Calculated properties

Within PBE, a sheet of Ta3Se5S (on the lattice of Mo3Se5S) is found to have a computed band gap of 0.0 eV.

monoclinic BiSb₃SeTe₅ (space group No. 8) was studied in r2SCAN+rVV10, where its computed band gap equals 0.3 eV.

monoclinic Mo₄S₇Se (space group No. 8) (+1.5% [010] uniaxial strain) was studied in HSE06@PBE, where its computed band gap equals 1.3 eV.

Mo2Se3Te (space group P3m1) (+2.4% biaxial strain in the (0001) plane) was studied in GLLB-SC, where its computed band gap equals 0.6 eV. In experiments on Mo2Se3Te (alloy, P63/mmc), the optical gap is 1.42 eV (1 layer, photoluminescence peak).

wurtzite ZnSe was studied in GW (G0W0 from PBE), where its computed band gap equals 2.4 eV. Experiment gives it a band gap of 2.83 eV (wurtzite, 300 K, direct).

Within revTPSS, rhombohedral hafnium cobalt nickel silicide Hf₂CoNiSi₂ (space group No. 160) (+0.5% [0001] uniaxial strain) is found to have a computed band gap of 0.0 eV.

orthorhombic lead mercury sulfide PbHg₄S₅ (space group No. 44) (+2% biaxial strain parallel to (100)) was studied in PBE+D3, where its computed band gap equals 0.7 eV.

Within HSE06@PBE, cotunnite-type SrH2 (space group Pnma) (-3.6% biaxial strain in the (001) plane) is found to have a computed band gap of 4.1 eV.